6H-carborundum, +2% biaxial strain in the (0001) plane by DFT (PBEsol) -> m_h* (harmonic average over directions) 0.507 m₀, half-trace of the in-plane stress tensor (compression negative) 10.96 GPa [observed: unstrained SiC (6H, P63mc): hole mass = 1 m_e (single overall value)]
monoclinic MgZn4CdTe6 (C2, #5) by PBE+D3 -> electron effective mass 0.10 m₀
orthorhombic Fe3NiB2 (Cmcm, #63), +2% biaxial strain in the (001) plane by rSCAN -> total magnetic moment per atom 1.23 μ_B/atom
orthorhombic Fe3Co2Ni (Cmmm, #65), -2% biaxial strain in the (001) plane by DFT (PBE) -> total magnetic moment per atom 2.03 μ_B/atom
Ca3PbS (Pm-3m), at 1 GPa by PET-OMAD-S (machine-learned potential) -> aggregate compressional wave velocity V_P 4.348 km s⁻¹, transverse acoustic velocity v_T in polycrystalline form 2.647 km s⁻¹, Debye temperature (elastic) 284.5 K
trigonal SnPBr (P3m1, #156), at 0.5 GPa by HSE06@PBE -> calculated lowest direct band-gap energy E_dir 1.760 eV
LiAgP2S6 (C2), -1% biaxial strain in the (010) plane by DFT (PBEsol) -> electron effective mass 1.81 m₀
L10 NiFe (P4/mmm, #123), -1.5% biaxial strain in the (100) plane by WC -> near-Fermi-level density of states (DOS, window half-width ≈ 0.2 eV) 0.650 states/eV per atom, Fermi-surface average of v_F 4.471 10⁵ m/s, spin polarization around the Fermi energy -20.45 %, maximum local spin moment 2.481 Bohr magnetons [observed: unstrained Fe0.5Ni0.5 (alloy, Fm-3m): ordered moment = 2.6 μB (for Fe, neutron diffraction and magnetometry)]
Y2Sc2GaN5 (R3m), -3% biaxial strain in the (0001) plane by SevenNet-l3i5 (machine-learned potential) -> energy difference ΔE with respect to the unstrained lattice 27.55 meV per atom, half-trace of the in-plane stress tensor (compression negative) -12.07 GPa
orthorhombic NbWGe2Si2 (Amm2, #38), on the lattice of VWGe2Si2 by r2SCAN meta-GGA -> mean distance to the closest neighbouring atom 2.629 Å, Nb-site bond length averaged over the 10 nearest neighbours 2.646 Å
rhombohedral ordered In0.5Ga0.5Se (R3m, #160) by PBE+D3 (remark: doubtful: the gap is so narrow that the bands may be inverted) -> electron effective mass 0.07 m₀
rhombohedral TlBGaAl2As5 (R3m, #160) by r2SCAN meta-GGA -> ΔH_f -0.16 eV per atom
hexagonal scandium mononitride (P63/mmc, #194), -0.75% biaxial strain in the (0001) plane by PET-OMat-S (machine-learned potential) -> atomic volume 13.5 Å³ per atom [observed: unstrained ScN (Fm-3m): volume = 10.94 Å³/atom (diffraction)]
CrMn5GaGe (Amm2) by DFT-LDA (remark: doubtful) -> near-Fermi-level density of states (DOS, window half-width ≈ 0.2 eV) 1.223 states/eV per atom, spin polarization around the Fermi energy 34.55 %, maximum local spin moment 1.227 Bohr magnetons
1T-TiSe2 (P-3m1), at 6 GPa by GFN1-xTB (tight binding) (remark: doubtful: it relaxed to a cell whose proportions differ from the given one's by over 8%; without LO-TO splitting) -> highest phonon wavenumber at q = 0 (without LO–TO splitting) 287 1/cm
rhombohedral Ti8C5 (R-3m, #166), -0.75% uniaxial strain along [0001] by GFN1-xTB (tight binding) -> energy difference ΔE with respect to the unstrained lattice 0.481 meV per atom, uniaxial stress σ (positive in tension) -1.897 GPa